First-principles data

Ba2Cu3S5 [Cmmm, orthorhombic], +3% isotropic strain within the (001) plane by DFT (r2SCAN) => density of states within about 0.2 eV of the Fermi level 0.365 states/eV per atom, energy relative to the unstrained cell 20.19 meV/atom, mean in-plane stress, positive in tension 4.195 GPa
ordered Zn2AsI0.5Br0.5 [I-4, tetragonal], +1.6% isotropic strain within the (100) plane by DFT (r2SCAN) => lattice constant c 12.09 Å, density 4.852 g/cm³, mean distance to the nearest neighbour 2.485 Å, shortest distance from I to its first shell of neighbours 2.852 Å, longest distance from I to its first shell of neighbours 2.865 Å, strain normal to the (100) plane -2.005 %
AgAlS2 [R-3m, rhombohedral] by DFT (PBEsol) => volume 19.3 Å³/atom; vs observed: AgAlS2 (P3m1): volume 18.14 Å³/atom (diffraction)
BeZn3O4 [I-42m, tetragonal] by r2SCAN+D3(BJ)-ATM => volume 10.2 Å³/atom